First-principles data

HSE gives intermetallic ZrRhPdCu (space group Pmmm) a bulk modulus of 181 GPa.

GGA-PBEsol gives CsTlTeSe4 (space group Cm) a bulk modulus of 18 GPa.

GGA-PBEsol predicts that KCdBiCl6 (potassium cadmium bismuth chloride) (space group P312) has a bulk modulus of 14 GPa.

PET-MAD-S 1.6 (machine-learned potential) predicts that LaCoPoO6 (space group P312) has a bulk modulus of 137 GPa.

PET-OMat-S (machine-learned potential) predicts that MnWF6 (manganese tungsten fluoride) (space group R-3) has a bulk modulus of 13 GPa.

PET-OMAD-S (machine-learned potential) predicts that MgCdTe2 (magnesium cadmium telluride) (space group I-42d) has a bulk modulus of 38 GPa.

MACE-MPA-0 (machine-learned potential) predicts that ScZn2SbS6 (space group R3) has a bulk modulus of 74 GPa.

GGA-PBEsol predicts that RbZn2BO3Br2 (space group R32) has a bulk modulus of 34 GPa.

SOGGA11 predicts that intermetallic Hf3Rh2Pt (space group P4/mmm) has a bulk modulus of 170 GPa.

GGA-PBEsol predicts that BeHg6Se5Te2 (space group R3m) has a bulk modulus of 50 GPa.

PET-MAD-S 1.6 (machine-learned potential) gives intermetallic LaMgAg2In2 (space group P-3m1) a bulk modulus of 65 GPa.

PET-OMat-S (machine-learned potential) predicts that Ag2CdGeS2Te2 (space group Fmm2) has a bulk modulus of 44 GPa.

PET-OMat-S (machine-learned potential) gives La2FeSn (space group R3m) (remark: not the ground state) a bulk modulus of 35 GPa.

GGA-PBEsol predicts that Cu6GaGe (copper gallium germanide) (space group P-6m2) has a bulk modulus of 150 GPa.

PET-MAD-S 1.6+D3(BJ) (machine-learned potential) gives BeZnS2 (beryllium zinc sulfide) (space group Cm) a bulk modulus of 86 GPa.

GGA-PBEsol predicts that MgSO4 (space group Cmcm) (at 2.5 GPa) has a bulk modulus of 84 GPa. Experiment gives MgSO4 (Cmcm) a bulk modulus of 64.11 GPa (neutron powder diffraction to 6.4 GPa at room temperature).

GGA-PBEsol gives AlBAsSb (space group R3m) a bulk modulus of 46 GPa.

GGA-PBEsol gives HfPdGe (hafnium palladium germanide) (space group P-6m2) a bulk modulus of 166 GPa.

optPBE-vdW predicts that Cu2B2STe3 (space group C2) has a bulk modulus of 72 GPa.

GGA-PBEsol predicts that intermetallic SrMgAgSn2 (space group I-4m2) has a bulk modulus of 50 GPa.

MACE-MPA-0 (machine-learned potential) predicts that Cd2HgCu2S5 (cadmium mercury copper sulfide) (space group R3m) has a bulk modulus of 55 GPa.

GGA-PBEsol gives LiZrIrSi (lithium zirconium iridium silicide) (space group F-43m) a bulk modulus of 172 GPa.

GGA-PBEsol gives MgTl2SiTe4 (space group I-42m) a bulk modulus of 27 GPa.

PET-OMAD-S (machine-learned potential) predicts that MgAg2PbS4 (space group P-42m) has a bulk modulus of 55 GPa.

PET-OMAD-S (machine-learned potential) gives Mg2Y6Ga3Si (space group I4mm) a bulk modulus of 57 GPa.

PET-OMAD-S (machine-learned potential) gives intermetallic MgMoCu2 (space group P4/mmm) a bulk modulus of 134 GPa.

PET-OMat-S (machine-learned potential) predicts that ZrHf2B6 (zirconium hafnium boride) (space group P6/mmm) has a bulk modulus of 236 GPa.

HSE gives intermetallic WAu2Ag (space group P4/mmm) a bulk modulus of 164 GPa.

PET-OMat-S (machine-learned potential) gives intermetallic TaW5Ti2 (space group I4/mmm) a bulk modulus of 222 GPa.

GGA-PBEsol gives Ba2Ga2Al2Se5S3 (space group P1) a bulk modulus of 32 GPa.

GGA-PBEsol predicts that Sb2AlNAs2 (space group P3m1) has a bulk modulus of 49 GPa.

GGA-PBEsol gives NbPdGe (niobium palladium germanide) (space group P63/mmc) a bulk modulus of 194 GPa.